We ran DFT (PBE) on Ti3W3Al2C4 [P-3m1] and found that its computed band gap is 0.00 eV.
When CoNiSi4 [P4/mmm] (+2% uniaxial strain along [001]) is calculated with r2SCAN meta-GGA, the computed band gap is 0.00 eV.
We ran DFT (PBEsol) on K2NiF4-type Rb2MgF4 [I4/mmm] and found that its computed band gap is 6.41 eV.
We ran PBE0@PBE on MgSn5O6 [Cm] and found that its computed band gap is 1.86 eV.
When Co3Si2 [P-6m2] is calculated with AM05, the computed band gap is 0.00 eV.
Measurements on Mg2Sn (Fm-3m) at ambient pressure find a band gap of 0.33 eV (0 K, indirect). When antifluorite dimagnesium stannide [Fm-3m] (at 4 GPa) is calculated with r²SCAN0, the computed band gap is 1.20 eV.
Experimentally, ScCuS2 (P3m1) at ambient pressure has a band gap of 2.05 eV (powder, diffuse reflection spectroscopy). We ran r2SCAN meta-GGA on ScCuS2 [P3m1] (at 3 GPa) and found that its computed band gap is 1.16 eV.
When Li3Au [Fm-3m] is calculated with r2SCAN meta-GGA, the computed band gap is 0.00 eV.
We ran HSE06@PBE on CuAu-ordered GaAlN2 (+4.5% shear strain between [110] and [001]) and found that its computed band gap is 4.04 eV.
As measured, Ga0.5In0.5Sb (alloy, F-43m) has a band gap of 0.43 eV. When CuAu-ordered InGaSb2 [P-4m2] is calculated with vdW-DF2, the computed band gap is 0.00 eV.
When SrTiO2Se [Pmm2] (at 7.5 GPa) is calculated with HSE06 hybrid DFT, the computed band gap is 2.23 eV.
When magnesium indium telluride [I-4] is calculated with HSE06 hybrid DFT, the computed band gap is 1.89 eV.
We ran HSE06 hybrid DFT on cubic perovskite YAlO3 [Pm-3m] and found that its computed band gap is 4.38 eV.
When NaNbN2 [R-3m] (+1% biaxial strain in the (0001) plane) is calculated with r2SCAN meta-GGA, the computed band gap is 1.35 eV.
We ran rev-vdW-DF2 on Pb2SeCTe5 [P3m1] (on the lattice of Sn2SeCTe5) and found that its computed band gap is 0.00 eV.
We ran HSE06 hybrid DFT on Cd2HgSe3 [I-4m2] and found that its computed band gap is 0.62 eV.